Simulation summary

Cr2TiO6 (space group P42/mnm) by PBE => E$_{form}$ -2.2 eV/atom
KDyS2 (space group R-3m) by rev-vdW-DF2 => E$_{form}$ -2.0 eV/atom
monoclinic Li$_2$SeO$_4$·H$_2$O (space group P2$_1$) by r2SCAN+rVV10 => E$_{form}$ -1.4 eV/atom [measured: formation enthalpy = -1419 kJ/mol for Li2H2SeO5 (298.15 K, National Bureau of Standards evaluation of thermochemical measurements)]
tetragonal NbCuLaK$_2$O$_7$ (space group I4mm) by r2SCAN => E$_{form}$ -2.2 eV/atom
tetragonal TiErGe (space group P4/nmm) by PBE => E$_{form}$ -0.7 eV/atom
monoclinic VAlBeO$_4$ (space group C2/m) by PBE => E$_{form}$ -2.5 eV/atom
monoclinic TlNaF$_2$ (space group C2/c) by r2SCAN+rVV10 => E$_{form}$ -2.3 eV/atom
rhombohedral RuRbF$_6$ (space group R$\bar{3}$m) by r2SCAN => E$_{form}$ -2.4 eV/atom
orthorhombic Mn$_8$LiGe$_3$ (space group Imm2) by r2SCAN => E$_{form}$ -0.2 eV/atom
CaAl2Si2-type Cd$_2$BaAs$_2$ (space group P$\bar{3}$m1) by PBE => E$_{form}$ -0.7 eV/atom
triclinic NbPaO$_4$Cl$_2$ (space group P$\bar{1}$), non-spin-polarized by r2SCAN+rVV10 => E$_{form}$ -2.9 eV/atom
Pb2O3 (space group P21/c) by r2SCAN => E$_{form}$ -1.1 eV/atom [measured: formation enthalpy = -491.7 kJ/mol (298 K)]
cubic PdCoCs$_2$F$_6$ (space group Fm$\bar{3}$m) by r2SCAN+U => E$_{form}$ -2.4 eV/atom
triclinic SrBaB$_2$O$_5$ (space group P$\bar{1}$) by r2SCAN => E$_{form}$ -3.0 eV/atom
tetragonal Os$_2$ZrSi$_2$ (space group P4/nmm) by r2SCAN => E$_{form}$ -0.5 eV/atom
orthorhombic AlMoSi (space group Fdd2) by r2SCAN => E$_{form}$ -0.4 eV/atom
tetragonal CoHf$_4$P (space group P4/mcc) by r2SCAN => E$_{form}$ -0.6 eV/atom
triclinic Mg$_2$SO$_7$Te (space group P1) by r2SCAN => E$_{form}$ -2.0 eV/atom
PtGeAs (space group P213) by r2SCAN => E$_{form}$ -0.4 eV/atom
K2CrReO6 (space group Fm-3m) by HSE06 => E$_{form}$ -1.8 eV/atom
rhombohedral Eu$_2$TeS (space group R$\bar{3}$m) by PBE => E$_{form}$ -1.9 eV/atom
CsK3Te (space group Pm-3m) by r2SCAN+rVV10 => E$_{form}$ -0.6 eV/atom
trigonal UNaAsO$_6$ (space group P312) by r2SCAN => E$_{form}$ -2.2 eV/atom
PbZnF6 (space group R-3) by r2SCAN+rVV10 => E$_{form}$ -2.1 eV/atom